Simulation summary

| Crystal | Symmetry | Case | Functional | Volume [A^3/atom] | experiment |
|---|---|---|---|---|---|
| Zr₂IrSn | Pnma, No. 62 | - | r2SCAN | 22.0 | - |
| ScMo₂N₃ | Fdd2, No. 43 | - | r2SCAN | 10.4 | - |
| Cr4Si3 | Pbcm | - | r2SCAN | 12.5 | - |
| AgTiVO₅ | Pna2₁, No. 33 | - | r2SCAN | 13.9 | - |
| MgTaO₃ | R32, No. 155 | - | r2SCAN | 10.9 | - |
| fluorite CdF₂ | Fm3̄m, No. 225 | - | r2SCAN | 13.0 | volume = 13.03 Å³/atom (diffraction) |
| Ca₂SnS₄ | I4̄2d, No. 122 | treated as non-magnetic | r2SCAN+rVV10 | 26.6 | - |
| Sr₃NiPt₅ | Imma, No. 74 | - | r2SCAN | 19.4 | - |
| delafossite-type CuNbN₂ | - | - | SCAN | 12.3 | - |
| LaNbV₂Se₅ | P2₁, No. 4 | - | r2SCAN+rVV10 | 21.6 | - |
| Ga₂Te₅ | I4/m, No. 87 | - | r2SCAN+rVV10 | 31.4 | - |
| Ti₂RuSi | R3̄m, No. 166 | - | r2SCAN | 15.0 | - |
| CaMo₂O₆ | Pnma, No. 62 | treated as non-magnetic | r2SCAN | 12.2 | - |
| Ge₂SiS₆ | I4̄2d, No. 122 | - | r2SCAN+rVV10 | 22.8 | - |
| ZrNbS3 | Cm | - | r2SCAN+rVV10 | 18.9 | - |
| Zr₂Mn₅Sn₃ | R3m, No. 160 | - | r2SCAN | 18.6 | - |
| MnGe2 | Pmmm | - | r2SCAN | 16.5 | - |
| Mg₂NiRh₅B₂ | P4/mbm, No. 127 | - | r2SCAN | 12.4 | - |
| GdBiO₃ | P6₃cm, No. 185 | - | r2SCAN | 16.4 | - |
| Zn4SnGe4As6Te | F-43m | - | r2SCAN | 24.0 | - |
| Ba₂BiBr | R3̄m, No. 166 | - | r2SCAN+rVV10 | 42.3 | - |
| ZnGe2MoO8 | P2 | - | r2SCAN | 10.0 | - |
| Li2Sc3P3S | P4/mmm | - | r2SCAN | 17.4 | - |
| ZrCo₂ | P6₃/mmc, No. 194 | - | r2SCAN | 14.0 | ZrCo2 (Fd-3m): volume = 13.89 Å³/atom (diffraction) |
| CuScO | P3 | - | r2SCAN | 13.1 | - |
| NaFe₅O₈ | P3̄c1, No. 165 | - | r2SCAN+U | 11.0 | - |
| SnOS | R3̄m, No. 166 | - | r2SCAN+rVV10 | 17.0 | - |
| BaSr3Pt5 | Cmc21 | - | r2SCAN | 25.6 | - |
| Mo₆CrRe₂C₉ | P6̄2m, No. 189 | - | r2SCAN | 10.0 | - |
| W₃Se₂S₁₂ | P1, No. 1 | - | r2SCAN+D4 | 23.9 | - |
| Sc₂Au₃P₄ | C2/m, No. 12 | - | r2SCAN+rVV10 | 17.1 | - |
| InGaTiO₅ | Pnma, No. 62 | - | r2SCAN | 10.9 | - |